{"formula": "ZnCa2F6", "sg": "P-3m1, trigonal", "xc": "r²SCAN", "remark": "doubtful", "hole mass (harmonic mean over directions) [m_e]": 2.338}
{"formula": "Mo4TaN5", "sg": "Amm2, orthorhombic", "xc": "r²SCAN", "phonon-limited resistivity at 300 K [μΩ cm]": 47}
{"formula": "Ga2Al2GeAs2Se", "sg": "C2, monoclinic", "xc": "HSE06", "volume [Å³ per atom]": 23}
{"formula": "LaAg2Ca", "sg": "Fm-3m, cubic", "xc": "r²SCAN", "phonon-limited resistivity at 300 K [μΩ cm]": 26}
{"formula": "ordered Hg0.25Zn0.75S0.75Se0.25", "sg": "R3m, rhombohedral", "xc": "B3LYP", "lowest optical phonon at the zone centre (negative if imaginary) [cm⁻¹]": 31.76}
{"formula": "WNb2Si6", "sg": "C222, orthorhombic", "xc": "r²SCAN", "density of states within about 0.2 eV of the Fermi level [states/eV per atom]": 0.291}
{"formula": "Al3P2As", "sg": "P3m1, trigonal", "xc": "PBEsol", "hole mass (harmonic mean over directions) [m_e]": 0.307, "shear modulus (Hill average) [GPa]": 43.79, "Young's modulus (Hill average) [GPa]": 111.5, "elastic constant C11 [GPa]": 148.7, "elastic constant C12 [GPa]": 52.89}
{"formula": "AuCs5O2Se", "sg": "P4/mmm, tetragonal", "xc": "r²SCAN", "mean electronic relative permittivity": 3.370, "long-wavelength refractive index (mean over directions)": 1.836}
{"formula": "tetragonal perovskite RuSrO3", "sg": "I4/mcm, tetragonal", "case": "(110) plane strained biaxially by -1%", "xc": "HSE06", "magnetic moment [μB per atom]": 0.4, "measured": "unstrained RuSrO3 (orthorhombic distorted perovskite (GdFeO3 type), Pnma): saturation moment per atom 0.28 μB (high-field magnetization)"}
{"formula": "ordered AgAlS0.5Se1.5", "sg": "C2, monoclinic", "xc": "PET-OMAD-S (machine-learned potential)", "shear modulus (Hill average) [GPa]": 17.12, "Young's modulus (Hill average) [GPa]": 46.20, "highest zone-centre vibration of the computed cell [cm⁻¹]": 408.7, "Poisson's ratio (Hill average)": 0.349, "longitudinal speed of sound in a polycrystal [km/s]": 3.907, "transverse speed of sound in a polycrystal [km/s]": 1.881}
{"formula": "ordered Sn0.25Ge0.75Se0.75Te0.25", "sg": "Pm, monoclinic", "xc": "r2SCAN+rVV10", "volume [Å³ per atom]": 26}
{"formula": "PdSrO3", "sg": "C2/m, monoclinic", "xc": "r2SCAN+D3(BJ)-ATM", "lowest optical phonon at the zone centre (negative if imaginary) [cm⁻¹]": 77.18, "mean electronic relative permittivity": 5.511, "long-wavelength refractive index (mean over directions)": 2.348}